First-principles data

| compound | symmetry | case | method | mean atomic volume [Å^3/atom] | experimental value |
|---|---|---|---|---|---|
| BaZnFeH6 | F-43m | - | PBEsol | 10.1 | - |
| RbSmFe4As4 | P4/mmm | - | PBE | 19.0 | - |
| titanium orthosilicate | P2 | under uniaxial strain of +2.25% in the [010] direction | PBEsol | 16.1 | - |
| HfSnSe4 | Cmmm | - | r2SCAN | 26.7 | - |
| Ta2Nb3TiC6 | Pm | under uniaxial strain of -3.6% in the [010] direction | r2SCAN | 10.8 | - |
| HfTiO4 | Pmn21 | -3.6% biaxial strain in the (010) plane | MACE-MPA-0 (machine-learned potential) | 18.4 | - |
| Ge2HfSnO6 | P4/mmm | - | SevenNet-l3i5 (machine-learned potential) | 13.4 | - |
| MgCdZn2O4 | Amm2 | - | PBE | 14.0 | - |
| cubic dimagnesium silicide | - | - | PET-OMat-S (machine-learned potential) | 21.5 | volume 21.34 Å³/atom (diffraction) |
| Zn2STe | R3m | -0.8% equibiaxial strain in (0001) | PBE+D3 | 23.8 | - |
| anti-K2NiF4-type Ba4Sb2O | - | - | PBEsol | 35.6 | volume 33.55 Å³/atom (diffraction) |
| cesium magnesium triiodide | P63/mmc | - | r2SCAN | 42.0 | - |
| Sn3Se2O4 | C2 | - | PBE | 25.8 | - |
| ZrTiCu2 | Amm2 | - | PET-OMAD-S (machine-learned potential) | 15.4 | - |
| HfTi2V2N5 | R-3m | under uniaxial strain of -0.8% in the [0001] direction | PBEsol | 9.4 | - |
| ScTaO4 | P-4m2 | at 3 GPa | PBEsol | 10.2 | - |
| AgCu2Al | Fm-3m | - | PBE | 14.2 | - |
| SiGe | P-3m1 | - | GFN1-xTB (tight binding) | 23.1 | - |
| hexagonal lutetium disilicide | - | - | r2SCAN | 18.0 | volume 16.31 Å³/atom (diffraction) |
| MnGa4 | Im-3m | - | PBEsol | 16.8 | - |
| Ga3PAs2 | Cm | under uniaxial strain of +2.4% in the [001] direction | GFN1-xTB (tight binding) | 23.7 | - |
| PbCdS2 | Cm | - | r2SCAN+rVV10 | 23.7 | - |
| TiSi2O6 | C222 | +2% equibiaxial strain in (001) | PW91 | 16.2 | - |
| GeSi3 | P3m1 | -2% equibiaxial strain in (10-10) | SevenNet-0 (machine-learned potential) | 20.8 | - |
| BaSrGa4Te8 | C2 | under uniaxial strain of +0.75% in the [001] direction | PET-OMat-S (machine-learned potential) | 35.3 | - |
| Ti3WIrCu5 | Amm2 | at a pressure of 8 GPa | r2SCAN | 13.2 | - |
| Sn7Ge2Si7 | P3m1 | - | r2SCAN | 26.5 | - |
| cadmium orthosilicate | Pbam | - | PBEsol | 10.8 | - |
| Ni4GeSi | Pmmn | under uniaxial strain of +1.6% in the [010] direction | MACE-MPA-0 (machine-learned potential) | 11.5 | - |
| MgZn3Se4 | Pmm2 | - | MACE-MPA-0 (machine-learned potential) | 24.6 | - |
| Li4In2GaSb | R-3m | - | PBEsol | 18.4 | - |
| AuLi3 | Fm-3m | - | PET-OMAD-S (machine-learned potential) | 15.0 | volume 15.64 Å³/atom (diffraction) |